- Pb4C3Ge (space group P-43m): MACE-MPA-0 (machine-learned potential) arithmetic mean of the Voigt and Reuss shear moduli 25.80 GPa, E_Hill 68.45 GPa, elastic constant C11 85.43 GPa, elastic constant C12 55.84 GPa, elastic constant C44 37.45 GPa, ν_H 0.326
- AlYO3 (space group R-3): WC (remark: doubtful) CBM effective mass 2.05 m0
- Se (space group P3121), -2% uniaxial strain along [11-20]: PET-OMAD-S+D3(BJ) (machine-learned potential) strain energy per atom 1.246 meV/atom, uniaxial stress (tension positive) -1.056 GPa
- alpha-quartz SiO2 (space group P3221): BKS (force field) E − E(C2/c) 47.00 meV/atom
- CdMg4S5 (space group R3m), using the Mg4CdSe5 cell parameters: r²SCAN hole effective mass m_h* harmonically averaged over directions 0.695 m0
- AlSc6BiN8 (space group Pmm2): MACE-MPA-0 (machine-learned potential) lowest optical phonon frequency at Γ (imaginary shown as negative) -224.4 cm⁻¹
- MoSSe, isolated sheet: GFN1-xTB (tight binding) calculated bandgap energy 0.00 eV
- TaTiSi2 (space group P-6m2), biaxially strained by -2.4% in the (010) plane: PET-OMAD-S (machine-learned potential) mean atomic volume 15.1 Å³ per atom
- AlGa3N4 (space group R-3m), (0001) plane strained biaxially by +1.5%, remaining dimensions unchanged: GGA-PBE avg. NN distance r_NN 2.123 Å, minimum distance from Al to its nearest neighbors 2.092 Å, largest Al–ligand distance in the first coordination shell 2.092 Å
- SnHf2SiO8 (space group Cmm2), biaxially strained by -0.75% in the (010) plane: mBJ calculated bandgap energy 4.43 eV
- PtS2, isolated sheet: PET-MAD-S 1.6 (machine-learned potential) average in-plane Young's modulus Y_2D 72.04 N/m
- CaMgAsBr (space group Pmm2): GGA-PBE mean atomic volume 33.5 Å³ per atom
- WZrFe2O8 (space group Amm2): LDA+U (remark: not the ground state) highest spin moment of any atom 4.220 μB
- WSeTe (space group P-3m1): GW (G₀W₀@PBE) calculated bandgap energy 0.96 eV
- ZnMgH2F2 (space group Cmmm): GGA-PBE hole effective mass m_h* harmonically averaged over directions 0.764 m0
- ZnMg2O3 (space group P-3m1), biaxially strained by -1% in the (0001) plane: BLYP mean atomic volume 11.8 Å³ per atom
- Sn2YKO6 (space group P4/mmm): GGA-PBE heat of formation -2.06 eV/atom
- Cu (space group Fm-3m): ADP (force field) mean atomic volume 11.8 Å³ per atom [experiment: volume = 11.81 Å³/atom (diffraction)]
- SnSi4Ge5 (space group Cm), +0.8% uniaxial strain along [001]: PBE+rVV10L calculated direct band gap 0.535 eV
- Sc4CN3 (space group Pm-3m): PET-MAD-S 1.6 (machine-learned potential) arithmetic mean of the Voigt and Reuss shear moduli 148.3 GPa, E_Hill 349.8 GPa, elastic constant C11 368.5 GPa, elastic constant C12 88.36 GPa, elastic constant C44 154.1 GPa, ν_H 0.179
- ZnSe (space group P4/nmm), biaxially strained by -3% in the (001) plane: PBE+D3(BJ) out-of-plane strain normal to (001) 4.691 %
- Nb2S3Se (space group P3m1), under an applied pressure of 1.5 GPa: PBE+D3(BJ) mean atomic volume 18.8 Å³ per atom
- Sc2CF2 (space group P-3m1): SevenNet-l3i5 (machine-learned potential) arithmetic mean of the Voigt and Reuss shear moduli 41.64 GPa, E_Hill 102.9 GPa, elastic constant C11 200.1 GPa, elastic constant C12 52.17 GPa, elastic constant C13 32.37 GPa, elastic constant C33 58.38 GPa
- TiFeLa2O6 (space group Fm-3m): r²SCAN calculated bandgap energy 0.00 eV
- In2SeS, isolated sheet, in-plane ε_xx = ε_yy = +2.4%: PET-OMat-S (machine-learned potential) strain energy per atom 8.023 meV/atom, mean in-plane 2D stress (positive = tensile) 1.470 N/m
- Sn2CaBaO6 (space group P4/mmm): GGA-PBE CBM effective mass 0.17 m0
- Sn3GeSi2 (space group P3m1): HSE03 calculated direct band gap 0.319 eV
- MgCdSSe (space group R3m): HSE calculated direct band gap 2.397 eV
- SnMgO2 (space group Imma): HSE06@PBE calculated direct band gap 2.527 eV
- rocksalt ScN: DFT-LDA mean atomic volume 10.9 Å³ per atom [experiment: volume = 10.94 Å³/atom (diffraction)]
- Mg4MnN4 (space group P-43m): PET-OMat-S (machine-learned potential) lowest optical phonon frequency at Γ (imaginary shown as negative) 143.4 cm⁻¹
- NiRu (space group P4/mmm), +3% [001]/[100] shear strain: DFT-LDA density of states within about 0.2 eV of the Fermi energy 1.356 states/eV per atom, average Fermi velocity 3.755 10⁵ m/s, strain energy per atom 6.772 meV/atom, shear stress 6.208 GPa